How well do first-principles methods describe NH4Br (P4/nmm)?

Volume
- calculated, GGA-PBE: 12.73 Å³/atom
- lab: 11.70 Å³/atom (diffraction)